| formula | space group | case | theory | volume [Å³/atom] | experiment |
|---|---|---|---|---|---|
| Mo1 Ta2 V1 | Fm-3m | - | DFT-PBEsol | 15.9 | - |
| Au1 Cd1 La1 Sb2 | P3m1 | - | r2SCAN+SOC | 29.8 | - |
| Ge2 Si2 Y1 | P-3m1 | - | MACE-MPA-0 (machine-learned potential) | 20.4 | - |
| As1 Br1 Ca3 Cl2 | P4/mmm | - | hybrid DFT (HSE06) | 28.3 | - |
| Ge1 Si1 V1 W1 | Pmm2 | - | DFT-PBEsol | 14.3 | - |
| ordered Sc3SiTe0.5Se1.5 | C2 | - | r2SCAN+SOC | 21.4 | - |
| V2Ga3 | C2/m | - | hybrid DFT (HSE06) | 14.3 | - |
| Nb1 S3 Te1 W1 | P3m1 | - | r2SCAN+D3(BJ) | 20.3 | - |
| Y2OsAgC | P4/mmm | - | optB88-vdW | 19.4 | - |
| VMoSi3Ge | Cm | - | hybrid DFT (HSE06) | 13.3 | - |
| As3 Ga7 P3 Sb1 | R3m | - | GFN1-xTB (tight binding) | 24.0 | - |
| Ag1 Pd1 Ti6 | Pm-3 | - | MS2 | 16.2 | - |
| Pt4AgTiCu4 | Pmmm | -3% biaxial strain in the (100) plane | DFT-PBEsol | 13.5 | - |
| mercuric selenide (HgSe) | R3m | - | rev-vdW-DF2 | 30.7 | HgSe (F-43m): volume 28.07 Å³/atom (diffraction) |
| Lu3InS | Pm-3m | - | DFT-PBEsol | 24.2 | - |
| GaAlBAs3 | P3m1 | at 5 GPa | DFT (r2SCAN) | 18.8 | - |
| Li3AsSe4 | P-43m | - | DFT (r2SCAN) | 23.8 | - |
| Nb5Mo | Cmmm | -3.6% uniaxial strain along [010] | DFT (LDA) | 16.7 | - |
| Mo4 Sc1 Ta1 | F-43m | - | SCAN | 17.3 | - |
| 3R-MoS2 | R3m | at 4 GPa | DFT (LDA) | 15.9 | MoS2 (R3m) at ambient pressure: volume 17.61 Å³/atom (diffraction) |
| Cd5 Se2 Te4 Zn1 | P3m1 | - | PET-OMAD-S (machine-learned potential) | 31.1 | - |
| Se2 Te2 V1 W1 | P3m1 | - | SCAN+rVV10 | 22.9 | - |
| Ag1 Pd2 Zn1 | Fm-3m | external pressure of 16 GPa | DFT (LDA) | 13.2 | - |
| Hg2I4BrCl | P1 | - | rVV10 | 37.1 | - |